Computed values

Sb-doped Ge (Fd-3m, 3.12 at.% substitutional Sb, 1.4×10²¹ cm⁻³), non-SOC calculation, ordered array of neutral impurities, host at its undoped r2SCAN lattice constants, conduction band edge defined at L by DFT-r2SCAN (remark: the same calculation in HSE06 missed its lab check; the sampled k-points may miss some valleys) -> E$_{F}$ − E$_{VBM}$ 0.961 eV, increase in the optical gap ΔE$_{g}$,opt 0.622 eV, electron optical mass 0.203 m₀, bare plasma frequency ω$_{p}$ 3.05 eV
In-Ga-Zn oxide (amorphous, 1:1:4 metal atomic ratio), In atom (bonded to 5 O; 3.19 Å from the defect) at an O vacancy holding one H (charge +1; as H on metal; the missing O was bonded to 1 In, 1 Ga and 1 Zn; nearest metals In at 1.8 Å, Zn at 2.5 Å, Ga at 2.6 Å, In at 3.2 Å and Zn at 3.4 Å) by DFT-r2SCAN (remark: not checked against measurements; a learned potential made the glass; without the cell's charged background, about 0.2 eV higher per unit of positive charge; with the core hole its sign may differ) -> initial-state In 1s binding energy relative to the average for indium in the defect-free film 0.18 eV, In 1s BE shift (initial state only, same atom, defective minus pristine) 0.10 eV
InGaZnO₄ in P2/m, monoclinic, Ga-site Tc, ordered cation arrangement, net magnetization 3 μB (q = +1), 4 μB (q = 0) by DFT-HSE06 (remark: such values missed their lab check) -> Franck–Condon relaxation energy in charge state +1 after a vertical transition from charge state 0 1.37 eV, S$_{HR}$ in charge state +1, from the geometry of charge state 0 33, energy of the effective phonon mode at charge +1, 1D configuration coordinate for the +1/0 transition 38 meV, energy of the effective phonon mode at charge 0, 1D configuration coordinate for the +1/0 transition 31 meV, 0 K emission peak width (FWHM) for capture of a VBM hole by the 0 charge state 0.52 eV
In-Ga-Zn oxide (amorphous, 1:1:2 metal atomic ratio), In atom (bonded to 6 O at 2.12 to 2.48 Å), pristine structure from quench run 2 by r2SCAN with semicore states (remark: such values missed their lab check, which had only other elements; a learned potential made the glass) -> nuclear quadrupole interaction constant C_Q(¹¹⁵In) -119 MHz
amorphous Al$_{2}$O$_{3}$ film on amorphous InGa$_{3}$Zn$_{2}$O$_{8}$, Al atom (bonded to 5 O at 1.75 to 2.18 Å; 0.1 Å into the amorphous InGa3Zn2O8 from the interface) in a stack by DFT-HSE06 (remark: one small model of the interface) -> IAO partial charge on Al in the ground state 1.29 e
gaseous MnBr(CO)3⁺, sextet, cation of: bromotricarbonylmanganese by ωB97X-D3(BJ) -> net atomic charge of manganese in the Hirshfeld scheme 0.41 e, net atomic charge of bromine in the Hirshfeld scheme -0.17 e, q$_{Hirshfeld}$ per CO ligand 0.25 e, Mn Hirshfeld spin population 4.53, Br Hirshfeld spin population 0.23, Hirshfeld spin population ρ$_{s}$ of each carbonyl 0.08
2H-MoSe$_{2}$ in P6$_{3}$/mmc, no. 194, W$_\text{Mo}$ defect, atoms exchanged with reservoirs of the pure elements by r2SCAN+rVV10 with HSE06 band edges (remark: not checked against measurements) -> defect formation enthalpy with the Fermi energy at midgap 0.41 eV, thermodynamically stable charge state at E$_{F}$ = E$_{VBM}$ + E$_{g}$/2 0.00 e
the aqueous cleavage of the Si-O bond of SiF3-OSi(OSiH3)3 (a cluster model of SiO2) by water, 3 further explicit waters, in pure water, associative path by B3LYP-D4/C-PCM (remark: this method missed its lab check) -> rise in G at 25 °C evaluated between the same two points as the ωB97M-V barrier 31.6 kJ/mol
4H-SiC in P6$_{3}$mc, no. 186, H$_\text{i}$–Al$_\text{Si}$, 4H polytype, charge -1, spin 1/2, on the quasi-cubic site of Si, about Cs symmetry, nucleus: C with 3 Si at 1.85 to 1.87 Å, 1 Al at 1.99 Å and 1 H at 2.06 Å, 2.06 Å from the atom with the most spin, mean of 2 alike by PBEsol on HSE06 geometries (remark: this charge is never the stable one) -> isotropic HFCC for ¹³C 31.3 MHz, axial component b of the carbon-13 hyperfine tensor (A∥ = a + 2b) 5.22 MHz, Voronoi atomic spin population ρ 0.053 electrons
HfI4 adsorbed on hydroxylated monoclinic HfO2(-111), with 2.3 terminal OH and 2.3 bridging OH per nm², coverage 0.76 per nm², intact by r2SCAN+rVV10 (remark: at best metastable, as a reacted form is lower in r2SCAN+rVV10; a bond of the surface opens) -> shortest bond length between an I atom of the adsorbate and an Hf atom of the surface 3.10 Å, shortest bond length between an Hf atom of the adsorbate and an O atom of the surface 1.89 Å, largest Δd(Hf-I) on adsorption 0.234 Å
Si0.5Ge0.5(100)-(2×1), with one H on each dimer atom, then modified (H replaced by F: 1.6 per nm²), recoil ejection of SiF from the surface, SiF launched as a whole with 7.469 eV along the outward normal, its Si having 3 bonds to surface Ge and lying 1.53 Å below the outermost atom, 1.22 nm² surface cell, T = 0 K, single trajectory by r2SCAN molecular dynamics -> sphere-integrated magnetic moment on the SiF fragment after 110.8 fs 0.18 Bohr magnetons, sphere-integrated magnetic moment on the SiF fragment after 139.3 fs 0.22 Bohr magnetons, sphere-integrated magnetic moment on the SiF fragment after 173.8 fs 0.24 Bohr magnetons
AlH(CH3) adsorbed on Al-terminated θ-CuAl2(001) precovered with 6.8 CH3 per nm², 1.46 nm² cell by rev-vdW-DF2 (remark: the surface itself rearranges; the layer rearranges into a higher form than its reference, and a lower one may exist) -> closest Al(ads)–Cu(surf) contact 2.51 Å, shortest bond between an Al atom of the adsorbate and an Al atom of the surface 2.62 Å, closest H(ads)–Al(surf) contact 1.75 Å, Al–C bond length in the adsorbate 1.97 Å, C–H bond length in the adsorbate 1.10 Å, Al–H bond length in the adsorbate 1.73 Å
methylated a-SiO$_{2}$ slab modeling SiOCH, bearing 2.8 Si-CH$_{3}$ groups and 1.4 OH groups per nm², CF3C2H4SH adsorbed, 1.45 nm² supercell by r2SCAN+rVV10 (remark: one patch of a glass that a learned potential made; the slab may have a lower form) -> Δμ per cell on adsorption (positive for positive end outward) -0.06 e Å, ZPE correction to the adsorption energy 0.03 eV, molar entropy of adsorption (harmonic) at 250 °C and 1 bar -177 J/(mol K)
elementary step Mo(HBr)N* → MoN* + HBr* on the Mo/N termination of β-Mo$_{2}$N(001) by r2SCAN+rVV10//rev-vdW-DF2 (remark: this method puts whole depositions too far uphill) -> energy of reaction with all species adsorbed separately 0.30 eV
surface reaction SiH$_{3}$SiH$_{2}$SiH$_{2}$_ads → SiH$_{2}$SiH$_{2}$_ads + SiH$_{3}$_ads on NbSi$_{2}$(10$\bar{1}$2), Si termination by optB88-vdW//rev-vdW-DF2 (remark: not checked against measurements; an adsorbate has partly split) -> energy of reaction with all species adsorbed separately -0.77 eV
alpha-Al2O3 in R-3c, Co on Al's site by r2SCAN with HSE06 band edges (remark: such peaks were too low in GaN; this method missed its lab check on levels) -> emission maximum assuming radiative electron capture by a center of charge +1 5.62 eV
the aqueous conversion of [Fe(C3H2O4)2(H2O)2]⁻ (octahedral, sextet, ligand bound by 4 carboxyl O) to [Fe(C3H2O4)2(H2O)]⁻ (trigonal bipyramidal, sextet, ligand bound by 4 carboxyl O), balanced by liquid water; ligand, in any protonation state: malonate by r2SCAN-D4/SMD//B3LYP-D4 with no outer waters (remark: not checked against measurements) -> standard free energy change ΔG° at 25 °C 14.9 kJ/mol
YNi$_{2}$Si$_{2}$ in I4/mmm, no. 139, structure optimized with r2SCAN by HSE06 + Boltzmann transport with a constant mean free path (remark: the same calculation in r2SCAN missed its lab check; the mean Hall coefficient's sign depends on the scattering that is assumed) -> ordinary Hall coefficient R$_{0}$ at 295 K in a weak field parallel to a (negative for electron-like carriers) 0.460 ×10⁻¹⁰ m³/C, R$_{H}$ (ordinary, B → 0, B ∥ c, T = 295 K, negative if electron-like) -1.04 ×10⁻¹⁰ m³/C, ordinary ⟨R$_{H}$⟩ (295 K, B → 0, orientation average) -0.040 ×10⁻¹⁰ m³/C
wurtzite GaN with Mg on 4.17% of the cation sites and Zr on 4.17% of the cation sites, stress-free, one quasi-random Ga44Mg2Zr2N48 cell by DFT-PBEsol (remark: not checked against measurements) -> a 3.208 Å, lattice parameter c 5.199 Å
short-circuited SrVO$_{3}$(001)/HfO$_{2}$(001)/SrVO$_{3}$(001) capacitor with a polar Pca2_1 film and VO$_{2}$-terminated electrodes, 8 cation planes thick, cubic perovskite SrVO3 strained to fit the film, abrupt single-domain model, polarization counted from cubic fluorite, at the interface that the polarization points toward by r2SCAN+rVV10 (remark: not checked against measurements; the electrode is strained by up to 7.2%; an electrode reconstructed) -> number of contacts from film O to electrode V, normalized by interface area 7.6 per nm², minimum d(O–V) across the interface (film O, electrode V) 1.99 Å, interatomic distance averaged over O(film)···V(electrode) contacts 2.00 Å, number of contacts from film Hf to electrode O, normalized by interface area 22.9 per nm², smallest interatomic separation between film-side Hf and electrode-side O 2.24 Å, interatomic distance averaged over Hf(film)···O(electrode) contacts 2.38 Å
L12 Al$_{3}$Sc in Pm$\bar{3}$m, no. 221 by DFT-r2SCAN -> lattice constant a 4.087 Å [observed: a = 4.103 Å (L12 ordered cubic, 300 K)]
m-phase ZrO$_{2}$ with P21/c symmetry, lattice-matched to the polar phase's (011) plane under 0% biaxial strain, in its own preferred orientation by energy by r2SCAN+rVV10 -> cell angle beta 94.2 °, cell volume per cation 36.42 Å3, (σ$_{xx}$ + σ$_{yy}$)/2 with z along the plane normal, tensile positive 10.2 GPa
β-ZrF4(100) with one added ZrF4 unit, ligand transfer F* + Al(CH3)3 → CH3* + AlF(CH3)2, which hands CH3 to the added Zr atom (originally bonded to 6 F), 1.54 nm² cell by HSE06-D3(BJ)//r2SCAN+rVV10 (remark: r2SCAN+rVV10 missed its lab check on barriers; a lower path may exist; the product has a lower form) -> overall activation energy with desorption included, taken as the largest climb from any state to a later one 2.42 eV
ZrO$_{2}$ (Pca2₁) doped with Ce at 6.25% of the cation sublattice, ε$_{xx}$ = ε$_{yy}$ = +2% referred to the polar phase's (111) plane, this phase's own lowest-energy orientation, one SQS realization, Zr$_{30}$Ce$_{2}$O$_{64}$ by DFT (LDA) (remark: not checked against measurements) -> energy difference from the polar Pca2_1 film, E − E$_{film}$(Pca2_1) 0.0 meV per formula unit